First-principles data

Compound & Space group & System & Method & Volume per atom [A^3/atom] & observed \\
\hline
Pd3PtNi8 & C2/m & - & MACE-MPA-0 (machine-learned potential) & 12.6 & - \\
ordered Ta0.25Nb0.75C & C2/m & - & PET-OMat-S (machine-learned potential) & 11.4 & - \\
AgGd2Ge2 & P4/mbm & - & PET-OMat-S (machine-learned potential) & 22.5 & - \\
ordered MoS1.5Te0.5 & P3m1 & - & PBE+D3(BJ) & 18.8 & - \\
InGa4N5 & R3m & - & PET-OMAD-S (machine-learned potential) & 12.2 & - \\
Ir2PtNiSi4 & Pm & - & PBEsol & 13.9 & - \\
MgTiTa2O8 & P2 & - & PBEsol & 10.9 & - \\
Rb2AgInCl6 double perovskite & - & -1% equibiaxial strain in (001) & r2SCAN & 27.8 & - \\
cubic perovskite PbSnO3 & - & - & PBEsol & 13.4 & PbSnO3 (Fd-3m): volume 15.39 Å³/atom (diffraction) \\
Bi2Sb2Se3Te3 & Cm & uniaxial strain ε = -1% along [010] & PBE+D3(BJ) & 29.8 & - \\
rock-salt TlCl & Fm-3m & - & PBEsol & 31.5 & TlCl (Pm-3m): volume 29.68 Å³/atom (diffraction) \\
HfNbRe2 & C2/m & - & PBEsol & 16.3 & - \\